DFT results

We ran r2SCAN+rVV10 on Ge(TeO$_3$)$_2$ (space group P2$_1$/c) and found that its net magnetic moment μ is 0.0 Bohr magnetons per atom.
We ran GGA-PBE on Tl2Sn2S5 (space group C2/c) and found that its calculated density is 4.84 g/cm^3, its energy relative to competing phases is 46 meV atom⁻¹ and its cohesive energy of the solid is 3.20 eV/atom. When it is measured, the density is 5.73 g/cm³ (monoclinic, calculated from X-ray cell).
When Co2O3 (space group R-3) is calculated with r2SCAN+U, the calculated density is 6.00 g/cm^3. In the lab, Co2O3 (phase not stated) shows a density of 5.18 g/cm³ (given as specific gravity).
When Eu$_8$Cl$_{15}$F (space group P2$_1$/m) is calculated with r2SCAN+U, with Eu²⁺ and U = 5 eV, the position of the lowest unoccupied 4f level (r2SCAN+U) is 12.2 eV and the position of the highest occupied 4f level (r2SCAN+U) is 1.7 eV.
We ran r2SCAN meta-GGA on WIr$_3$ (space group Pm$\bar{3}$m) and found that its calculated density is 21.79 g/cm^3, its cohesive energy of the solid is 7.63 eV/atom and its total density of states (TDOS) at E$_F$ is 0.65 per eV per atom.
When Na2MgI4 (space group Pnma) is calculated with HSE06 hybrid DFT, the computed lowest direct bandgap is 4.74 eV.
When ThCr2Si2-type SrCo$_2$Si$_2$ (non-spin-polarized) is calculated with r2SCAN meta-GGA, the atomic volume is 17 Å3/atom.
We ran r2SCAN+rVV10 on CuHgSeCl (space group Pbam) and found that its atomic volume is 23 Å3/atom. Experiment gives it a volume of 23.54 Å³/atom (diffraction).
We ran r2SCAN meta-GGA on KAlTe$_2$ (space group C2/c) and found that its atomic volume is 37 Å3/atom.
When Na3Mn4AgBi4 (space group I4mm) is calculated with r2SCAN+rVV10, the calculated density is 6.80 g/cm^3, the energy relative to competing phases is 51 meV atom⁻¹, the cohesive energy of the solid is 2.76 eV/atom and the total density of states (TDOS) at E$_F$ is 0.11 per eV per atom.
When ZnMnS2 (space group I-42d) is calculated with r2SCAN meta-GGA, the computed E$_g$ is 2.8 eV.
When Cr$_2$TiNbO$_8$ (space group Imm2) is calculated with PBE+U, the ΔE$_f$ is -2.7 eV/atom.
We ran r2SCAN meta-GGA on MoMnB2 (space group I4_1md, tetragonal) and found that its net magnetic moment μ is 0.7 Bohr magnetons per atom.
We ran HSE06 hybrid DFT on CaAl$_2$ThO$_6$ (space group Pmn2$_1$) and found that its computed lowest direct bandgap is 7.02 eV and its calculated density is 6.71 g/cm^3.
When sodium orthothiosilicate (space group P$\bar{4}$2$_1$c) is calculated with r2SCANh, the computed lowest direct bandgap is 4.05 eV, the calculated density is 2.08 g/cm^3 and the energy relative to competing phases is 9 meV atom⁻¹.
We ran GGA-PBE on SrIn$_4$ (space group C2/m) and found that its ΔE$_f$ is -0.3 eV/atom.
We ran r2SCAN meta-GGA on U$_2$B$_2$C (space group R$\bar{3}$m) and found that its shear modulus is 143 GPa and its Young's modulus E is 343 GPa.
When phosphorus oxynitride (space group C2) is calculated with GGA-PBE, the ΔE$_f$ is -1.1 eV/atom. Measurements on PON (alloy, I-42d) find a formation enthalpy of -371.7 kJ/mol (298 K, high-temperature solution calorimetry in sodium molybdate melt).
When Os$_2$HfSi (space group Fm$\bar{3}$m) is calculated with r2SCAN meta-GGA, the ΔE$_f$ is -0.5 eV/atom.
We ran r2SCAN meta-GGA on Li2ZnGeS4 (space group Pc) and found that its calculated density is 2.90 g/cm^3, its energy relative to competing phases is -24 meV atom⁻¹ and its cohesive energy of the solid is 3.58 eV/atom. When Li2ZnGeS4 (α, orthorhombic) is measured, the density is 2.922 g/cm³ (calculated from X-ray cell).
We ran r2SCAN+rVV10 on Cu$_2$CdO$_4$ (space group C2/m) and found that its atomic volume is 11 Å3/atom.
When CsBaBr3 (space group C2/m) is calculated with HSEsol, the computed E$_g$ is 5.2 eV.
We ran r2SCAN meta-GGA on Zr$_8$Ti (space group Pmmm) and found that its ΔE$_f$ is 0.0 eV/atom.
When La2ZrTiO6 (space group P21/c) is calculated with r2SCAN meta-GGA, the ΔE$_f$ is -3.5 eV/atom.